Calculated properties

crystal  symmetry  case  functional  remark  result  measured
rhombohedral Ca2 N1  R-3m  -  RPBE  without dispersion, so weakly bound layers or chains may lie too far apart  unit-cell parameter a referred to hexagonal axes 3.649 Å; cell dimension c referred to hexagonal axes 19.514 Å  -
RhSi  Pnma  -  RPBE  -  unit cell dimension a 5.6105 Å; unit cell dimension b 3.1238 Å; c 6.4537 Å  a = 5.552, b = 3.064, c = 6.374 Å (single crystal, single-crystal X-ray diffraction, on the paper's own axes)
wurtzite AlN with Ca on 16.7% of the cation sites and Si on 16.7% of the cation sites  -  (0001) film at +1% biaxial strain, one quasi-random Al32Ca8Si8N48 cell  r2SCAN+rVV10  not checked against measurements  a-axis length 3.212 Å; lattice parameter c 5.042 Å  -
Pca2₁ Hf0.75Zr0.25O2  -  stress-free, one quasi-random Hf24Zr8O64 cell  r2SCAN meta-GGA  -  a-axis length 5.257 Å; cell length b 5.040 Å; lattice parameter c 5.069 Å  -